First-principles data

ReMoS4 (space group Pmma), free-standing 2D crystal, 2 layers thick; PBE+D3(BJ); work function 4.4 eV
HfTiGe2Si2 (space group F222), (110) surface, 8.7 Å film; PBE; work function 4.0 eV
PtSnS2Se2, Se-site Bi in a sheet, 12.5% Bi doping; PBEsol (remark: doubtful); work function 5.7 eV
hcp Al (space group P6_3/mmc), (11-20) face, 7.1 Å thin film; LDA; work function 4.2 eV; vs measured: Al (Fm-3m): work function 4.24 eV (298 K, contact potential difference)
Ni2CoSi6 (space group Immm), (001) face, 17.0 Å thin film; PBEsol; work function 4.8 eV
GeSb2Te4 (space group R-3m), (10-11) surface, 7.3 Å film; PBE; work function 4.4 eV
B3 AlSb, (110) face, 6.5 Å thin film; r2SCAN; work function 5.1 eV; vs measured: work function 4.86 eV ((110) face)
InSe (space group Pnnm), (010) face, 11.1 Å thin film; PW91; work function 4.2 eV; vs measured: InSe (R3m): work function 4.5 eV ((001) face, XPS secondary-electron cutoff)
NiPd (space group R-3m), (11-20) face, 6.7 Å thin film; PBEsol; work function 4.4 eV
B20 CoSi (space group P213), (001) surface, 13.2 Å film; r2SCAN; work function 4.6 eV; vs measured: CoSi (P213): work function 4.87 eV (polycrystal)
GaCuI4 (space group C2/m), free-standing 2D crystal, 1L; r2SCAN; work function 5.1 eV
T′-La2CuO4 (space group I4/mmm), (100) surface, 4.0 Å film; PBE; work function 4.4 eV